First-principles data

At the PBEsol level, orthorhombic La5Si2Sb (Fmmm, #69) shows a unit cell dimension a of 11.33 Å, a unit-cell parameter b of 11.35 Å and a lattice parameter c of 14.09 Å.
According to PBEsol, a (010)-oriented orthorhombic Be2CdSe3 surface (Fdd2, #43) (5.8 Å film) has an EA of 3.61 eV.
At the r2SCAN+D3(BJ)-ATM level, a (11-20)-oriented hexagonal MgSc2N surface (P63/mmc, #194) (8.0 Å film) shows a work function φ of 3.28 eV.
At the r2SCAN level, trigonal Cd2HgSeTe2 (P3m1, #156) shows a unit cell dimension a of 4.544 Å and a lattice parameter c of 22.25 Å.
At the r2SCAN level, a (010)-oriented orthorhombic Hf3Ti2C2N3 surface (Imm2, #44) (6.7 Å film) shows a work function φ of 2.76 eV.
According to HISS, a neutral Co vacancy in V6RhCo (Pm-3) (32-atom cell) has an electronic density of states near the Fermi level (within about 0.4 eV) of 0.561 states/eV per atom.
At the r2SCAN level, Fe5Co2Pd2Ni (P4/mmm) shows an electronic density of states near the Fermi level (within about 0.4 eV) of 0.625 states/eV per atom, a spin polarization around the Fermi energy of -60.49 %, a Hill shear modulus of 78.05 GPa, a Hill-averaged Young's modulus of 204.6 GPa, an elastic stiffness coefficient c11 of 278.7 GPa and an elastic stiffness coefficient c12 of 96.72 GPa.
According to r2SCAN, Cu at the Ni position in L12 Ni3Sn (1 in 24) has an electronic density of states near the Fermi level (within about 0.4 eV) of 0.651 states/eV per atom.
At the PBEsol level, a (110)-oriented cubic TiVMoCo surface (F-43m, #216) (10.5 Å film) shows a surface energy σ of 2.80 J/m^2.
At the PBEsol level, a (100)-oriented tetragonal AuCu2SiS4 surface (I-42m, #121) (8.0 Å film) shows a work function φ of 6.06 eV.
According to HSE06, trigonal Nb3CrAl2C2 (P3m1, #156) has a theoretical band gap of 0.00 eV.
At the HISS level, the (110) surface of Hf2NbAg (P4/mmm) (4.8 Å film) (remark: doubtful: it includes the strain energy of another functional's geometry) shows a surface energy σ of 1.98 J/m^2.
At the PBEsol level, rhombohedral Ti4C3Bi (R-3m, #166) shows an average volume per atom of 12.8 Å³ per atom.
At the r2SCAN level, Hg at the Zn position in orthorhombic Ca5Zn2Al (Fmmm, #69) (1 in 8) shows an energy of substitution of -0.67 eV.
According to rMS-RPBEl, monoclinic YHf2Ni9 (C2/m, #12) has an electronic density of states near the Fermi level (within about 0.4 eV) of 0.955 states/eV per atom.
According to SevenNet-l3i5 (machine-learned potential), Pd at the Cu position in tetragonal NbRh2Cu (P4/mmm, #123) (1 in 8) has an energy of substitution of -0.59 eV.
According to SCAN, cubic Sr2NiSbO6 (Fm-3m, #225) has an average volume per atom of 11.9 Å³ per atom.
At the WC level, a (100)-oriented tetragonal BaGa2Ge2 surface (I4/mmm, #139) (8.9 Å film) shows a work function φ of 3.80 eV.
At the EV93 level, the (11-20) surface of Pt2Zn4AlSi (P-6m2) (8.4 Å film) shows an electronic density of states near the Fermi level (within about 0.2 eV) of 0.240 states/eV per atom.
In the lab, GaS (3-layer polytype, R-3m) shows a band gap of 2.55 eV (film, room-temperature photoluminescence). According to r2SCAN+D3(BJ), rhombohedral gallium(II) sulfide (GaS) (R-3m, #166) has a theoretical largest spacing between adjacent energy levels near the Fermi level of 1.986 eV and a theoretical occupied-unoccupied gap of 1.986 eV.
At the r2SCAN+SOC level, the neutral B interstitial in monoclinic Sr3Mg2In9 (C2/m, #12) (28-atom cell) shows an electronic density of states near the Fermi level (within about 0.4 eV) of 0.327 states/eV per atom.
At the r2SCAN level, Si at the In position (site 1 of 8) in monoclinic In4P3As (Pm, #6) (1 in 16) shows a unit cell dimension a of 7.305 Å, a unit-cell parameter b of 4.185 Å, a lattice parameter c of 13.64 Å, an average bond length at the dopant site (4 nearest neighbors) of 2.385 Å and a relative change in volume per atom of -1.314 %.
According to r2SCAN, Zr at the Hf position in rhombohedral HfTi3C3N (R3m, #160) (1 in 4) has an energy of substitution of 0.33 eV.
According to r2SCAN, a (100) film of CaVO3 (about 8 Å thick, with S for the outermost O) (remark: doubtful) has a work function φ of 5.07 eV.
According to HSE06, Sb at the Sn position in tetragonal MgTl2SnS4 (I-42m, #121) (1 in 4) has an energy of substitution of 1.67 eV.
At the optB88-vdW level, a (11-20)-oriented trigonal RhCoNiAl3 surface (P3m1, #156) (4.1 Å film) shows a work function φ of 4.64 eV.
According to HSE06, a neutral Cu vacancy (next to 6 In and 3 Sc) in ScCuIn (P31m) (27-atom cell, from the pure elements) (remark: doubtful: it includes the strain energy of another functional's geometry) has a formation energy of 0.37 eV.
According to r2SCAN, trigonal GaAlP2 (P3m1, #156) has a unit cell dimension a of 3.856 Å and a lattice parameter c of 25.38 Å.
According to r2SCAN, a neutral As interstitial in triclinic Ga4Al3As7 (P1, #1) (42-atom cell) has a maximum change in position of a host atom of 1.191 Å.
At the PET-OMat-S (machine-learned potential) level, a neutral Zr-on-Ti antisite (site 2 of 3) in monoclinic Zr2Ti3NbN6 (Pm, #6) (24-atom cell, from the pure elements) shows a formation energy of 0.03 eV.
According to TM, tetragonal Sr2Ir4CuSb3 (P-4m2, #115) has an electronic density of states near the Fermi level (within about 0.4 eV) of 0.523 states/eV per atom.
At the LDA level, Cu2HPS4 (P1) shows a theoretical band gap of 1.26 eV.